At the LDA level, hexagonal scandium iodide [No. 176] (initialized in the P63 phase) shows a mean atomic volume of 37 Å^3/atom. At the r2SCAN level, orthorhombic AlPtCoRh [No. 47] (all spins aligned parallel) (remark: doubtful: it relaxed to a cell whose proportions differ from the given one's by over 8%) shows a mean atomic volume of 14 Å^3/atom. At the PBEsol level, orthorhombic MgSiB4 [No. 71] shows a mean atomic volume of 9 Å^3/atom. According to r2SCAN, monoclinic GaAl3NPAs2 [No. 8] has a mean atomic volume of 18 Å^3/atom. According to r2SCAN, hexagonal Zn3Pt2Ce [No. 191] (biaxially strained by -2% in the (0001) plane) has a mean atomic volume of 17 Å^3/atom. According to PBEsol, orthorhombic Ni3Co2W2 [No. 65] has a mean atomic volume of 12 Å^3/atom. According to PBEsol, tetragonal hafnium silicate [No. 115] has a mean atomic volume of 10 Å^3/atom. Experiment gives HfSiO4 (I41/amd) a volume of 10.73 Å³/atom (diffraction). At the PET-OMAD-S (machine-learned potential) level, WAlO4 [Cmmm] shows a mean atomic volume of 10 Å^3/atom. In the lab, WAlO4 (C2/m) shows a volume of 9.78 Å³/atom (diffraction).